{"compound": "LuH2I", "space_group": "R-3m", "method": "HSE06+D3(BJ)", "bulk modulus [GPa]": 45}
{"compound": "TiPt2S3Se3", "space_group": "P3m1, No. 156", "system": "-3% biaxial strain parallel to (0001)", "method": "r2SCAN+D3(BJ)", "density of states within about 0.2 eV of the Fermi level [states/eV per atom]": 0.073, "energy relative to the unstrained cell [meV/atom]": 21.07, "mean in-plane stress, positive in tension [GPa]": -5.451}
{"compound": "LiO2", "space_group": "Immm", "method": "PBEsol", "electron-phonon coupling constant λ": 0.609, "electrons' mean free path at 300 K [nm]": 3.174}
{"compound": "Ga2Te2Se", "space_group": "Cm, No. 8", "method": "HSE06+D3(BJ)", "calculated band gap [eV]": 0.8, "experiment": "Ga2Te2Se (defect zincblende, vacancies without long-range order, F-43m): band gap = 1.27 eV (optical transmission and reflectance)"}
{"compound": "Ag2In", "space_group": "Cmcm", "method": "BEEF-vdW", "density of states within about 0.4 eV of the Fermi level [states/eV per atom]": 0.306}
{"compound": "Y2CBr2", "space_group": "R-3m", "system": "+3.6% shear strain between [11-20] and [0001]", "method": "HSE06+D3", "lowest optical phonon at the zone centre (negative if imaginary) [cm⁻¹]": 77.01}
{"compound": "Ti2MoZn3", "space_group": "P4/mmm", "method": "rev-vdW-DF2", "remark": "doubtful: it includes the strain energy of another functional's geometry", "energy of formation [eV per atom]": -0.1}
{"compound": "InS", "space_group": "I4/mmm", "method": "PBEsol", "density of states within about 0.2 eV of the Fermi level [states/eV per atom]": 0.111}
{"compound": "α-B", "method": "PET-OMAD-S (machine-learned potential)", "remark": "without LO-TO splitting", "top optical phonon [cm⁻¹]": 1144}
{"compound": "chalcopyrite CuGaSe2", "space_group": "I-42d, No. 122", "system": "under biaxial strain of +2.25% in the (110) plane, other dimensions fixed", "method": "HSE06", "calculated band gap [eV]": 1.2, "experiment": "unstrained CuGaSe2 (I-42d): band gap = 1.68 eV (bulk)"}
{"compound": "PdAu3Zn4", "space_group": "P4/mmm, No. 123", "method": "r2SCAN", "volume [Å³ per atom]": 15}
{"compound": "HfTiGe2O8", "space_group": "I-4", "method": "PBEsol+DMFT", "calculated band gap [eV]": 3.9}
{"compound": "GaN", "space_group": "P42/mnm, No. 136", "system": "under 12 GPa", "method": "PET-MAD-S 1.6 (machine-learned potential)", "mean lattice thermal conductivity at 300 K [W/(m K)]": 134.4, "lattice thermal conductivity across the c axis at 300 K [W/(m K)]": 120.0, "lattice thermal conductivity along the c axis at 300 K [W/(m K)]": 163.4, "mean lattice thermal conductivity at 300 K with a single isotope of each element [W/(m K)]": 147.0, "experiment": "GaN (P63mc): thermal conductivity = 2 W/(cm K) (single crystal, 1e+18 carriers per cm³, in the basal plane, 298 K, n-type, laser flash); GaN (P63mc) at ambient pressure: thermal conductivity = 200 W/(m K) (along c); GaN (wurtzite, P63mc) at ambient pressure: thermal conductivity = 2.3 W/(cm K) (298 K)"}
{"compound": "NaLaIn2Cl6", "space_group": "R3, No. 146", "method": "r2SCAN", "density [g/cm³]": 3.160, "mean distance to the nearest neighbour [Å]": 2.844, "lattice constant a [Å]": 7.682, "lattice constant c [Å]": 18.64, "mean distance from the Cl site to its 4 nearest neighbours [Å]": 3.010}
{"compound": "Bi2OS2", "space_group": "Cmc21, No. 36", "method": "LDA", "volume [Å³ per atom]": 21}
{"compound": "Rb2LiOCl", "space_group": "P4/mmm", "method": "r2SCAN", "calculated smallest direct gap [eV]": 2.767}
{"compound": "SnGe3", "space_group": "P3m1, No. 156", "method": "MACE-MPA-0 (machine-learned potential)", "volume [Å³ per atom]": 26}
{"compound": "Al3P2As", "space_group": "P3m1, No. 156", "method": "GFN1-xTB (tight binding)", "volume [Å³ per atom]": 21}
{"compound": "MgGa2Se4", "space_group": "P-42m, No. 111", "method": "HSE06", "calculated smallest direct gap [eV]": 2.274, "experiment": "MgGa2Se4 (defect chalcopyrite-like, tetragonal, I-4): band gap = 2.96 eV (powder, 300 K, UV-Vis-NIR diffuse reflectance)"}
{"compound": "Y3InN", "space_group": "Pm-3m, No. 221", "method": "PET-OMAD-S (machine-learned potential)", "volume [Å³ per atom]": 22}
{"compound": "Mg2Ge3", "space_group": "Pnnm", "method": "PBEsol", "density of states within about 0.2 eV of the Fermi level [states/eV per atom]": 0.341}
{"compound": "InP", "space_group": "P42/mnm, No. 136", "method": "r2SCAN+D3(BJ)-ATM", "highest zone-centre vibration of the computed cell [cm⁻¹]": 352.9}
{"compound": "zircon-type HfSiO4", "system": "+1% biaxial strain parallel to (100)", "method": "HSE06+BSE", "binding energy of the lowest direct exciton [eV]": 1.008, "energy of the lowest bright exciton [eV]": 6.450, "refractive index at 589 nm with excitons": 2.025}
{"compound": "Hf2SnSb3", "space_group": "P-4m2, No. 115", "method": "r2SCAN", "resistivity at 300 K [μΩ cm]": 36}